Computed values

1. NbRuZn2 (#123): HISS+SOC average volume per atom 14.7 A^3/atom
2. ZrTaAl4 (F-43m): GGA-PBEsol average volume per atom 16.3 A^3/atom
3. cubic BaZrO3 (Pm-3m): TM average volume per atom 14.9 A^3/atom; vs experiment: volume = 14.73 Å³/atom (diffraction)
4. MgRh2Ga (Fm-3m): rMS-RPBEl average volume per atom 14.0 A^3/atom
5. AlGaSb2 (R3m), 1 + 1 superlattice: DFT-LDA average volume per atom 28.1 A^3/atom
6. Ti3CN2 (I4/mmm): r²SCAN average volume per atom 9.7 A^3/atom
7. MgIr2Ga (#123): GGA-PBEsol average volume per atom 14.0 A^3/atom
8. B19 WIr, -1.5% equibiaxial strain in (010): r²SCAN average volume per atom 14.6 A^3/atom; vs experiment: unstrained WIr (Pmma): volume = 14.78 Å³/atom (diffraction)
9. ScInSb2Te6 (#44): HISS (remark: doubtful: it relaxed to a cell whose proportions differ from the given one's by over 8%) average volume per atom 33.0 A^3/atom
10. Gd2MnCo2 (#71): HSE (remark: doubtful: it relaxed to a cell whose proportions differ from the given one's by over 8%) average volume per atom 21.2 A^3/atom
11. CsCu3SSe (#156): GGA-PBEsol average volume per atom 27.3 A^3/atom
12. Y3NiAl4 (Im-3m): GGA-PBEsol average volume per atom 20.5 A^3/atom
13. PtAu (P63/mmc): revTPSS average volume per atom 16.0 A^3/atom
14. Rb2HfBr4I2 (C2/m), -2.4% uniaxial strain along [010]: r²SCAN average volume per atom 37.7 A^3/atom
15. Au4Cr (#87): GGA-PBEsol (remark: not the ground state) average volume per atom 16.5 A^3/atom
16. CuO2F6 (P-1), at 1 GPa: r²SCAN+D3(BJ) average volume per atom 11.4 A^3/atom